First-principles data

Q: What does r2SCAN meta-GGA give for ordered SrZn2Ge0.5Si1.5 in P-4m2 ((001)-plane biaxial strain: -1%)?
A: The average volume per atom is 19 A^3/atom.

Q: What does GGA-PBEsol give for Ruddlesden–Popper Sr3Ti2O7 in I4/mmm ((100)-plane biaxial strain: -0.75%)?
A: The average volume per atom is 13 A^3/atom.
In experiments on unstrained Sr3Ti2O7 (I4/mmm), the volume is 12.92 Å³/atom (diffraction).

Task: estimate the r2SCAN meta-GGA result for BiNi2F9 in P321.
Answer: average volume per atom 13 A^3/atom

Q: What does r²SCAN+rVV10 give for ordered Sn0.5Ge0.5S0.5Se0.5 in P21/m ((001)-plane biaxial strain: -2%)?
A: The average volume per atom is 24 A^3/atom.

Q: What does MACE-MPA-0 (machine-learned potential) give for PbPd6Bi in Cmmm (P4/mmm ordered phase)?
A: The average volume per atom is 18 A^3/atom.

Q: What does PET-OMat-S (machine-learned potential) give for MnPd8 in I4/mmm ((110)-plane biaxial strain: -0.5%)?
A: The average volume per atom is 15 A^3/atom.

Q: What does HSE06 hybrid DFT give for YSc2GaN4 in P1 (Cm ordering, 54% unlike pairs)?
A: The average volume per atom is 12 A^3/atom.

Task: estimate the PET-OMat-S (machine-learned potential) result for W2AuSe4 in Fd-3m.
Answer: average volume per atom 22 A^3/atom

Task: estimate the MS0 result for BaAg2TlSe4 in I-42m.
Answer: average volume per atom 28 A^3/atom

Task: estimate the SevenNet-0 (machine-learned potential) result for CoFePdNi in P2/m.
Answer: average volume per atom 12 A^3/atom

Task: estimate the r2SCAN meta-GGA result for SrCaMg2Zn2Ge4 in C222 (+2% uniaxial strain along [001]).
Answer: average volume per atom 21 A^3/atom

Task: estimate the r2SCAN meta-GGA result for ordered In0.125Ga0.375Al0.5N in P3m1 (under 12 GPa).
Answer: average volume per atom 11 A^3/atom

Task: estimate the HSE06 hybrid DFT result for Sr2IrCoSi2 in P-4m2.
Answer: average volume per atom 24 A^3/atom

Q: What does MACE-MPA-0 (machine-learned potential) give for Sr2ScBiSn2O9 in Cmmm?
A: The average volume per atom is 14 A^3/atom.

Task: estimate the GAM result for In4AlP4Sb in Imm2.
Answer: average volume per atom 27 A^3/atom

Q: What does SevenNet-0+D3(BJ) (machine-learned potential) give for In3Ga4P3Sb4 in R3m (under 6 GPa)?
A: The average volume per atom is 25 A^3/atom.

Task: estimate the PET-OMAD-S (machine-learned potential) result for NiSbSn in R-3m.
Answer: average volume per atom 21 A^3/atom

Task: estimate the PET-MAD-S 1.6 (machine-learned potential) result for ordered Hf0.25Ti0.75Se2 in C2/m (under 2 GPa).
Answer: average volume per atom 22 A^3/atom

Q: What does HSE06+D3(BJ) give for C20H14N2O8 in P-1?
A: The average volume per atom is 10 A^3/atom.
Experiment gives it a volume of 9.84 Å³/atom (296 K, diffraction).

Q: What does GGA-PBEsol give for AuZnAs in P63mc?
A: The average volume per atom is 20 A^3/atom.

Q: What does PET-OMat-S (machine-learned potential) give for beta-HgS?
A: The average volume per atom is 27 A^3/atom.
Experiment gives HgS (F-43m) a volume of 25.05 Å³/atom (diffraction).

Task: estimate the r2SCAN meta-GGA result for Hf2RuAl3 in P63/mmc (+1.2% axial strain in the [11-20] direction).
Answer: average volume per atom 17 A^3/atom

Task: estimate the r2SCAN meta-GGA result for Ta2Co2Al in P4/mbm.
Answer: average volume per atom 14 A^3/atom

Q: What does PET-OMat-S (machine-learned potential) give for Pd2Cu13 in P-1 (-1.5% biaxial strain in the (001) plane)?
A: The average volume per atom is 12 A^3/atom.